Calculated properties

Q: What does DFT-PBE give for SrPdO2 [P4/mmm] (on the lattice of BaPdO2) (remark: doubtful)?
A: The density of states within about 0.2 eV of the Fermi level is 0.574 states/eV per atom.

Q: What does DFT (LDA) give for hcp Au [No. 194] (+1.6% biaxial strain in the (11-20) plane)?
A: The density of states within about 0.2 eV of the Fermi level is 0.309 states/eV per atom and the mean Fermi velocity is 12.64 10⁵ m/s.

Q: What does DFT-r2SCAN give for ReMoS$_{2}$Se$_{2}$ [No. 156]?
A: The density of states within about 0.2 eV of the Fermi level is 0.607 states/eV per atom.

Task: estimate the DFT-PBEsol result for Al$_{6}$CuRh [No. 187] (at 2.5 GPa).
Answer: density of states within about 0.2 eV of the Fermi level 0.343 states/eV per atom

In the lab, unstrained AlCo2Ti (Fm-3m) shows an ordered moment of 0.35 μB (for Co).
Q: What does DFT-PBE give for AlCo$_{2}$Ti [No. 123] (+3% biaxial strain in the (110) plane, other dimensions held)?
A: The density of states within about 0.2 eV of the Fermi level is 0.494 states/eV per atom, the mean Fermi velocity is 3.136 10⁵ m/s, the spin polarisation near the Fermi level is 65.54 %, the largest spin moment on one atom is 0.646 μB, the energy relative to the unstrained cell is 24.10 meV/atom and the mean in-plane stress, positive in tension is 10.26 GPa.

Q: What does vdW-DF-cx give for ordered SnSe$_{1.5}$Te$_{0.5}$ [No. 156]?
A: The density of states within about 0.2 eV of the Fermi level is 0.520 states/eV per atom.

Q: What does DFT-PBE give for CuIn4 [I4/mmm] (-3% uniaxial strain along [100])?
A: The density of states within about 0.2 eV of the Fermi level is 0.424 states/eV per atom, the energy relative to the unstrained cell is 1.518 meV/atom and the uniaxial stress, positive in tension is -0.408 GPa.

Task: estimate the DFT-PBE result for CdLi$_{2}$Ge [No. 225].
Answer: density of states within about 0.2 eV of the Fermi level 0.331 states/eV per atom and mean Fermi velocity 8.812 10⁵ m/s